DFT results

YHfB$_{4}$ (P6/mmm, No. 191) by LDA => volume 10.5 Å³ per atom
Rb$_{2}$AgRhF$_{6}$ (Fm$\bar{3}$m, No. 225) by HSE06 => calculated band gap 3.82 eV
Sc2TiAuC (P4/mmm), at 4 GPa by PET-OMat-S (machine-learned potential) (remark: without LO-TO splitting) => top optical phonon 551 cm⁻¹
D019 Ni$_{3}$In, uniaxial strain ∥ [1$\bar{1}$00]: -0.8% by r2SCAN+rVV10 => density of states within about 0.2 eV of the Fermi level 0.843 states/eV per atom, spin polarisation near the Fermi level -61.26 %, largest spin moment on one atom 0.330 μB, energy relative to the unstrained cell 0.447 meV/atom, uniaxial stress, positive in tension -1.420 GPa
w-BN, uniaxial strain ∥ [11$\bar{2}$0]: -3% by non-SCC DFTB (tight binding) => energy relative to the unstrained cell 13.37 meV/atom, uniaxial stress, positive in tension -23.47 GPa
CsNa$_{2}$SbO$_{4}$ (I$\bar{4}$2m, No. 121) by SevenNet-0+D3(BJ) (machine-learned potential) => elastic constant C44 15.58 GPa, Poisson's ratio (Hill average) 0.299, longitudinal speed of sound in a polycrystal 3.813 km/s, transverse speed of sound in a polycrystal 2.042 km/s, elastic Debye temperature 257.7 K
Cu$_{2}$InGaTe$_{4}$ (I$\bar{4}$2m, No. 121), +1.5% biaxial strain parallel to (001) by PBEsol => calculated band gap 0.00 eV [measured: Cu2InGaTe4 (alloy, I-42d): band gap 1.27 eV (film, optical absorption)]
Na$_{2}$InGaH$_{4}$ (Amm2, No. 38), uniaxial strain ∥ [001]: +2.4% by r2SCAN => longest distance from Na to its first shell of neighbours 2.603 Å, mean transverse strain -0.254 %
SrPbS$_{2}$ (R$\bar{3}$m, No. 166) by PBEsol => calculated smallest direct gap 1.654 eV
Ba$_{2}$SrH$_{3}$O$_{3}$Br$_{3}$ (R3, No. 146) by SevenNet-l3i5 (machine-learned potential) => volume 22.1 Å³ per atom
TiWTaC$_{3}$ (Imm2, No. 44) by LDA => density of states within about 0.2 eV of the Fermi level 0.348 states/eV per atom
B3 MgSe, +2.25% biaxial strain parallel to (111) by HSE06 (remark: without LO-TO splitting) => top optical phonon 264 cm⁻¹
Pd$_{7}$Ga (Fm$\bar{3}$m, No. 225), in the unit cell of Pd$_{7}$Sn by r2SCAN (remark: without LO-TO splitting) => top optical phonon 215 cm⁻¹
IrPtCuGa (F$\bar{4}$3m, No. 216) by HSE06 => energy of formation -0.43 eV per atom
Y$_{3}$GaO$_{6}$ (Cmc2$_{1}$, No. 36), under 12 GPa by HSE06 => calculated smallest direct gap 5.897 eV [measured: Y3GaO6 (Cmc21) at ambient pressure: band gap 5.49 eV (powder, UV-visible absorption)]
LaTiPt$_{2}$Zn (I$\bar{4}$m2, No. 119) by SevenNet-l3i5 (machine-learned potential) (remark: without LO-TO splitting) => top optical phonon 203 cm⁻¹
Au$_{2}$AgSn (I$\bar{4}$m2, No. 119) by PBEsol => density 14.04 g/cm³, mean distance to the nearest neighbour 2.955 Å, lattice constant a 4.179 Å, lattice constant c 8.407 Å, mean distance from the Ag site to its 12 nearest neighbours 2.961 Å
Mg₃ZnSeTeS₂ (Pmm2, orthorhombic) by PBEsol => transverse speed of sound in a polycrystal 2.269 km/s, elastic Debye temperature 260.5 K
La$_{3}$SnO (Pm$\bar{3}$m, No. 221), -1.6% biaxial strain parallel to (001) by HSE06 => lowest optical phonon at the zone centre (negative if imaginary) 94.82 cm⁻¹
AgPt (P4/nmm), 2 + 2 superlattice by r2SCAN => volume 16.1 Å³ per atom
SrMg$_{2}$N$_{2}$ (P$\bar{3}$m1, No. 164), uniaxial strain ∥ [1$\bar{1}$00]: -1.5% by HSE06 => calculated smallest direct gap 2.861 eV
Pt$_{2}$Cu$_{3}$ (R$\bar{3}$m, No. 166), (0001) in-plane biaxial strain of +2.4%, no out-of-plane cell relaxation by r2SCAN => density of states within about 0.2 eV of the Fermi level 0.386 states/eV per atom, energy relative to the unstrained cell 21.26 meV/atom, mean in-plane stress, positive in tension 9.915 GPa
Al3B2P3As2 (R3m), +0.75% biaxial strain in the (0001) plane by PBEsol => volume 17.8 Å³ per atom
BaSe (P63/mmc) by PBEsol => volume 34.7 Å³ per atom [measured: BaSe (Fm-3m): volume 35.94 Å³/atom (diffraction)]
ordered Ba$_{0.5}$Ca$_{0.5}$N$_{2}$ (C2, No. 5) by PET-OMat-S (machine-learned potential) (remark: without LO-TO splitting) => top optical phonon 1594 cm⁻¹
Fr$_{2}$Na$_{3}$Br$_{4}$Cl (C2/m, No. 12) by r2SCAN => mean electronic relative permittivity 2.619, long-wavelength refractive index (mean over directions) 1.618
Pd2GaAl2 (P-3m1) by r2SCAN+D3(BJ) => energy of formation -0.71 eV per atom
wolframite-type GaNbO$_{4}$ by HSE06+BSE => binding energy of the lowest direct exciton 0.477 eV, refractive index at 589 nm with excitons 2.367
GaB$_{2}$P$_{3}$ (P3m1, No. 156) by TASK => hole mass (harmonic mean over directions) 0.264 m_e
Rb$_{4}$BeP$_{2}$ (R$\bar{3}$m, No. 166) by HSE06 => calculated band gap 1.55 eV
Mg2NH (R-3m) by vdW-DF3-opt1 => energy of formation -0.68 eV per atom
La$_{2}$Ru$_{2}$GeSi (P4mm, No. 99), under 2 GPa by PET-OMAD-S (machine-learned potential) (remark: without LO-TO splitting) => top optical phonon 343 cm⁻¹